We ran r2SCAN on yttrium iridium hydride (YIrH6) in P3221 and found that its E_form is -0.5 eV per atom.

When intermetallic V2Ga5 in P4/mbm is calculated with r2SCAN, the maximum local moment m_max is 1.74 μ_B, the saturation magnetisation μ_0M_s is 0.00 T, the absolute value of the spin polarization at EF is 0.00 % and the E(lowest non-FM order) − E(FM) is -125 meV per magnetic atom.

We ran r²SCAN+rVV10 on Cu2ZnGeTe4 in Pc (temperature: 300) and found that its max. principal κL (300 K, BTE, r2SCAN) is 8.46 W/(m·K), its average lattice thermal conductivity κL at 300 K without isotope scattering (Boltzmann transport equation, r2SCAN) is 8.29 W/(m·K), its relative weight of four-phonon processes in the scattering of heat-conducting phonons at 300 K (r2SCAN Boltzmann transport) is 17.0 %, its phonon mean-free-path at a normalised accumulated thermal conductivity of 0.5 at 300 K (Peierls–Boltzmann equation, r²SCAN) is 143.9 nm, its lattice contribution to the thermal conductivity along a at 300 K (Boltzmann transport, r2SCAN functional) is 8.42 W/(m·K) and its lattice thermal cond. κ_latt ∥ b (T = 300 K, r2SCAN, Boltzmann eq.) is 7.72 W/(m·K). Measurements on Cu2ZnGeTe4 (I-4) find a thermal conductivity of 3.8 W/(m K) (295 K, less the electrons' part, lattice part).

When Mg4VO5 in P-3m1 (temperature: 300) is calculated with r²SCAN+U, the four-phonon contribution to the total scattering rate of heat-carrying phonons at 300 K (BTE, r2SCAN+U) is 11.5 %, the mean free path at which the normalized cumulative κph reaches 0.5 at 300 K in r²SCAN+U BTE calculations is 25.7 nm and the Δκ_lat/κ_lat on full isotopic enrichment of every element (r2SCAN+U, 300 K) is 9.6 %.